Compound & Space group & Case & Method & Remark & Result & experiment \\
\hline
Sr$_2$ScAgO$_6$ & Fm$\bar{3}$m & - & HSE06 & - & calculated smallest direct gap 1.861 eV & - \\
In$_2$AlPAs$_2$ & P3m1 & at 3 GPa & HSE06 & - & calculated smallest direct gap 1.444 eV; hole conductivity effective mass (directional harmonic mean) 0.213 m_e & - \\
HgClI & P2$_1$/m & - & r²SCAN-L & - & calculated smallest direct gap 2.166 eV & - \\
MgLu$_2$SiSe$_6$ & R$\bar{3}$ & - & r²SCAN & - & calculated smallest direct gap 1.040 eV & - \\
wurtzite MgSe & P63mc & -1.5% uniaxial strain along [11-20] & PBEsol & - & calculated smallest direct gap 2.570 eV & unstrained MgSe (zincblende, F-43m): band gap 4.0 eV \\
ScAl$_6$BN$_8$ & P3m1 & - & HISS+SOC & - & calculated smallest direct gap 4.928 eV & - \\
α-selenious anhydride & - & at 3 GPa & HSE06+D3(BJ) & - & calculated smallest direct gap 5.196 eV; median of the energy distribution of optical transitions 8.579 eV & - \\
Hf$_2$Zr$_2$Se$_7$Te & Cm & - & HSE06+D3(BJ) & - & calculated smallest direct gap 0.394 eV & - \\
actinium sesquioxide & P$\bar{3}$m1 & -3% (0001) biaxial strain & mBJ+SOC & - & calculated smallest direct gap 5.027 eV & - \\
La$_2$STeH$_2$ & P$\bar{3}$m1 & [1$\bar{1}$00] axis strained by +3%, remaining dimensions unchanged & GW (G0W0 from r²SCAN) & - & calculated smallest direct gap 2.935 eV & - \\
CS14 & R-3m & +3% biaxial strain in the (0001) plane, other dimensions held & BEEF-vdW & - & calculated smallest direct gap 2.746 eV & - \\
ScGe$_2$SbTe$_5$ & P3m1 & (0001) plane strained biaxially by +2%, remaining dimensions unchanged & r²SCAN+rVV10 & - & calculated smallest direct gap 0.514 eV & - \\
rhombohedral RbK₂Cu₃P₂ & R3̄m, no. 166 & +0.75% uniaxial strain parallel to [112̄0] & PBE0 & - & calculated smallest direct gap 2.814 eV; E(ε) − E(0) 0.111 meV atom⁻¹; σ$_{uniaxial}$ (tensile > 0) 0.194 GPa & - \\
fcc Ar & Fm-3m & +1.6% biaxial strain in the (111) plane, other dimensions held & rVV10 & - & calculated smallest direct gap 8.255 eV & unstrained Ar (Fm-3m): band gap 14.2 eV (exciton series limit in absorption and reflection) \\
anatase TiO2 & I41/amd & -1.5% uniaxial strain along [100] & HSE06 & - & calculated smallest direct gap 4.094 eV; median of the energy distribution of optical transitions 8.097 eV; E(ε) − E(0) 2.079 meV atom⁻¹; σ$_{uniaxial}$ (tensile > 0) -3.792 GPa & unstrained TiO2 (anatase, I41/amd): smallest direct gap 3.98 eV (experiment quoted from earlier work) \\
Hf$_2$FePtSb$_2$ & I$\bar{4}$2d & -2.4% (001) biaxial strain & HSE06 & - & calculated smallest direct gap 2.011 eV; hole conductivity effective mass (directional harmonic mean) 1.167 m_e; E(ε) − E(0) 22.45 meV atom⁻¹; direction-averaged in-plane stress σ$_{ip}$ (positive for tension) -7.855 GPa & - \\
cadmium niobate & C2/m & - & DD-PBE0 & - & calculated smallest direct gap 5.528 eV & - \\
ScAl$_6$GaN$_8$ & P3m1 & +3.6% [0001] uniaxial strain & PBEsol & - & calculated smallest direct gap 2.925 eV & - \\
Pb$_4$GeSTe$_4$ & I4mm & - & HSE06 & - & calculated smallest direct gap 0.693 eV & - \\
CH$_4$N$_2$Se & P$\bar{4}$2$_1$m & +2% (001) biaxial strain & HSE06+D3 & - & calculated smallest direct gap 4.749 eV; hole conductivity effective mass (directional harmonic mean) 2.356 m_e & - \\
Ca2ZrO2Se2 & I4/mmm & - & HSE06 & - & calculated smallest direct gap 2.945 eV; Hill shear modulus 54.91 GPa; aggregate Young's modulus Y (VRH) 134.3 GPa; C$_{11}$ 230.4 GPa; C$_{12}$ 73.95 GPa; C$_{13}$ 29.20 GPa & - \\
MgPb3Se4 & P-43m & - & DD-r²SCANH & - & calculated smallest direct gap 1.767 eV & - \\
Ru$_2$As$_3$P & Pm & - & HSE06 & - & calculated smallest direct gap 1.497 eV; median of the energy distribution of optical transitions 4.395 eV & - \\
Pb3SnS3Te & Amm2 & - & WC & doubtful: the gap is so narrow that the bands may be crossed or inverted & calculated smallest direct gap 0.124 eV & - \\